YAg₂ in I4/mmm, shear strain of +2.25% between the [110] and [001] directions / DFT (PBE) / lowest optical phonon frequency at Γ (imaginary shown as negative): 98.33 cm^-1
CsLuF₄ in R-3m, fixed RbLuF₄ cell / DFT (PBEsol) (remark: doubtful) / average nearest-neighbour interatomic distance: 2.240 Å
Li₂HfWO₆ in R3, shear strain of +1.5% between the [0001] and [1-100] directions / DFT (PBE) (remark: doubtful) / m_e*: 1.21 m_e
InGaTe2, sheet / HSE06@PBE / calculated band gap E_g: 1.86 eV
Cu₂FCl in P4/mmm / MS2 (remark: doubtful) / electronic density of states near the Fermi level (within about 0.2 eV): 0.039 states/eV per atom
Cu₂CdSiSe₄ in I-4 / rSCAN (remark: doubtful: it includes the strain energy of another functional's geometry) / formation energy per atom: -0.45 eV/atom
Ag₂InGaO₄ in C2/m / vdW-DF (remark: doubtful) / directional harmonic mean hole mass ⟨1/m_h*⟩⁻¹: 0.837 m_e
Ta₃Nb₃V₂N₈ in P3m1, -3% strain along the [11-20] axis, no transverse cell relaxation / DFT (PBE) / electronic density of states near the Fermi level (within about 0.4 eV): 0.118 states/eV per atom
RuCu₂Al in Fm-3m / r2SCAN meta-GGA / electronic density of states near the Fermi level (within about 0.2 eV): 0.576 states/eV per atom / average electron speed at the Fermi level: 3.960 10⁵ m/s
Pt₃TeSSe₄ in Cm, 1 GPa / DFT-LDA / electronic density of states near the Fermi level (within about 0.2 eV): 0.242 states/eV per atom
NaAgSc2S4 in C2/m, at 1 GPa / DFT (PBEsol) / volume: 18.7 Å³/atom
infinite-layer SrCuO₂ / AM05 (remark: doubtful) / electronic density of states near the Fermi level (within about 0.2 eV): 0.188 states/eV per atom
Sn₂ZnSe₃ in I4/mmm / rev-vdW-DF2 / volume: 25.2 Å³/atom
In₄PAs₃ in Pmm2 / DFT (PBEsol) / theoretical density: 5.390 g/cc / average nearest-neighbour interatomic distance: 2.595 Å / a: 4.270 Å / unit-cell parameter b: 8.555 Å / c lattice constant: 6.029 Å / mean bond length between the In site and its 4 nearest neighbours: 2.615 Å
Li₄Ga₄SSe₇ in P3m1, fixed In₄Ga₄SSe₇ cell / r2SCAN+D3(BJ) / calculated band gap E_g: 0.23 eV
ZnO in P6₃/mmc / PBEsol+D3 (remark: doubtful: it relaxed to a cell whose proportions differ from the given one's by over 8%) / relative energy E_rel (reference: P42/mnm structure): 316.4 meV atom⁻¹
Ir4Ni4Ge3Si5 in Pm, +5.4% shear strain between [100] and [001] / DFT (PBE) / electronic density of states near the Fermi level (within about 0.4 eV): 0.343 states/eV per atom
YGa₃ in Pm-3m / MACE-MPA-0 (machine-learned potential) / volume: 19.6 Å³/atom
Pt / DFT (PBE) / electronic density of states near the Fermi level (within about 0.2 eV): 1.875 states/eV per atom / average electron speed at the Fermi level: 4.117 10⁵ m/s / polycrystalline shear modulus in the Voigt-Reuss-Hill approximation: 53.40 GPa / Young's modulus (Voigt–Reuss–Hill average): 149.5 GPa / C11: 307.4 GPa / C12: 220.8 GPa [observed: shear modulus = 61 GPa (fcc), Young's modulus = 172 GPa (in tension), C11 = 347 GPa (fcc), C12 = 250.7 GPa (cubic, single crystal)]
W₄MoN₅ in P-6m2 / DFT (PBEsol) / a: 2.844 Å / c lattice constant: 14.34 Å / theoretical density: 14.90 g/cc / average nearest-neighbour interatomic distance: 2.171 Å
WNbO₄ in P2₁/c / DFT (PBE) / formation energy per atom: -2.20 eV/atom
SnWSe₄, sheet / r2SCAN meta-GGA / electronic density of states near the Fermi level (within about 0.2 eV): 0.292 states/eV per atom
CsCl-type TiCo / DFT (PBE) / longitudinal sound velocity v_l (polycrystalline): 6.144 km s⁻¹ / polycrystalline transverse sound velocity: 3.169 km s⁻¹ / Debye temperature Θ_D from the average sound velocity: 446.5 K [observed: Debye temperature = 400 K (from elastic constants, quoted from Siethoff)]
TiSnO in P3m1 / WC (remark: doubtful: it includes the strain energy of another functional's geometry) / formation energy per atom: -1.53 eV/atom